Within r²SCAN, the (100) surface plane of ErPt2Si2 in #139 is found to have an E_surf of 1.40 J/m2.
4H-SiC, doped with 10^17.8 cm⁻³ Al, grown at 1500 °C with anion share 1 and 10^−1 bar of hydrogen, annealed at 1200 °C was studied in VASP (PBEsol with hybrid band edges) (remark: hydrogen from H2 or its compound with the anion, whichever gives it the lower chemical potential), where its log₁₀ of the valence-band hole concentration in cm⁻³ equals 15.75, its EA − EV equals 0.354 eV, its log10 of the compensating charge concentration in cm⁻³ equals 12.69 and its supersaturation Δμ equals -0.943 eV.
Within r²SCAN+rVV10, the (11-20) surface plane of molybdenum dihydride in #186 is found to have an E_surf of 1.73 J/m2.
GaAs containing 10^17.9 Mg atoms/cm³, grown at 600 °C and anion richness 0.5 (0 = anion-poor, 1 = anion-rich) was studied in our DFT code (r²SCAN), where its log₁₀ of the valence-band hole concentration in cm⁻³ equals 17.85 and its supersaturation Δμ equals -0.334 eV.
Cs3MgICl4 in #140 was studied in r²SCAN, where its electronic part of the relative permittivity at the r²SCAN level equals 2.59.
Within our DFT code (PBE, five facets), YIn (B2) under conditions of indium richness 0.2 is found to have a share of {100} facets of 5.78 %, an averaged work function of 3.64 eV and an average of the surface stress of 0.950 N/m.
SnSe, doped with 10^19 cm⁻³ Cu, grown at 500 °C with anion share 1 was studied in VASP (PBEsol) (remark: in holes, at the solubility limit), where its log₁₀(doping limit/cm⁻³) equals 20.13.
Within band alignment in G0W0 (on r²SCAN's bands), the (001) surface plane of TlBi(AsO4)2 in #82 is found to have an ionisation energy of the most stable surface (G₀W₀) of 8.62 eV and an electron affinity from one-shot GW of 5.64 eV.
Within our DFT code (r²SCAN), GaP, doped with 10^17.1 cm⁻³ Be, grown at 750 °C with anion share 0.69 (remark: an upper limit) is found to have a log10 of the compensating charge concentration in cm⁻³ of 12.
KPbBiF6 in #44 was studied in r²SCAN, where its D_calc equals 6.26 g cm⁻³ and its signed distance to the hull of all other phases (positive above) equals 14 meV atom⁻¹.
Within r²SCAN+rVV10, the (110) surface plane of Yb2OsIr in #225 is found to have an E_surf of 1.99 J/m2.
Cu3GeS3Br in Pm was studied in r²SCAN, where its formation enthalpy equals -0.39 eV per atom.
Within r²SCAN, LaPt3B in #99 is found to have a formation enthalpy of -0.98 eV per atom.
The (010) surface plane of VW in #65 was studied in r²SCAN+rVV10, where its E_surf equals 3.45 J/m2.
Within r²SCAN+rVV10, 2H-silver gallate is found to have a formation enthalpy of -1.47 eV per atom.
The (041) surface plane of Ac2Pd2Hg in #65 was studied in r²SCAN+rVV10, where its E_surf equals 0.98 J/m2.
Within r²SCAN, H at an interstitial site (H_i) in Gd2Ni2In in #65 is found to have an Eb of one added H atom of 0.44 eV, a ΔV_rel(H_i) of 2.5 Å^3 and a H-induced change in net cell magnetic moment (one atom added) of 0.11 μ_B.
Nb5SiSb2 in #140 was studied in r²SCAN, where its V/N equals 18.0 Å³ per atom.
WB2P4 in #186 was studied in G₀W₀@r²SCAN (with r²SCAN's spin-orbit coupling added), where its computed direct bandgap Eg,dir (G0W0 with SOC) equals 1.11 eV and its computed offset of the smallest direct gap above the band gap in G0W0 with SOC equals 0.29 eV.
ScFe6B6 in #65 was studied in r²SCAN, where its V/N equals 9.3 Å³ per atom.
Within r²SCAN, Sr3Sn4Se7 in P1 is found to have a D_calc of 5.11 g cm⁻³, a signed distance to the hull of all other phases (positive above) of 33 meV atom⁻¹ and a cohesive energy (E_coh) of 3.83 eV per atom.
Ba5Si3 in #140 was studied in GGA-PBE, where its V/N equals 37.3 Å³ per atom. When Ba5Si3 (P4/ncc) is measured, the volume is 36.77 Å³/atom (diffraction).
Within r²SCAN, Ti5Ta2C2N6 in #1 is found to have a magnetic moment per atom of 0.00 μB/atom.
Within our DFT code (PBEsol), WSe2: monolayer WSe2 with 2 O added and 1 Se removed, structure 131bfb is found to have a ΔE vs. initial structure of 0.57 eV.
YSiAs2F13 in P1 was studied in r²SCAN, where its formation enthalpy equals -3.05 eV per atom.
Within learned potential, on a structure that it relaxed and DFT didn't, the (210) surface plane of TiCoAs in #62 is found to have an E_ads(H) (MLIP relaxation and energy) of -0.95 eV, an E_ads(N) (MLIP relaxation and energy) of -0.45 eV and an E_ads(H) − E_ads(N) (MLIP relaxation and energies) of -0.50 eV.
Within B3LYP-D3(BJ) energies with OrbMol vibrations in transition-state theory, N,N,N′,N′,1,1-hexamethylsilanediamine at 200 °C is found to have a log10 of the oxide selectivity of 10.3.
Within r²SCAN, Ge in −2% strained Si(001) in the presence of Br (Δμ = −0.35 eV) is found to have a surface energy per unit area of 0.699 J/m2, a clearing threshold in Δμ of -1.04 eV, a distance in chemical potential to a phase boundary of 0.67 eV and an E_segr of -0.0285 eV.
Within r²SCAN, the (10-12) surface plane of Nb5Ga4 in #193 is found to have an E_vac − EF of 4.01 eV.
RbSrCl3 in Pnma was studied in HSE, where its computed energy gap equals 6.79 eV.
Ga4Te in P-3m1 was studied in r²SCAN, where its D_calc equals 5.40 g cm⁻³, its signed distance to the hull of all other phases (positive above) equals 124 meV atom⁻¹, its cohesive energy (E_coh) equals 2.78 eV per atom and its electronic density of states at the Fermi level N(EF) equals 0.26 per eV per atom.
LiBeSi in P63/mmc was studied in GGA-PBE, where its magnetic moment per atom equals 0.00 μB/atom.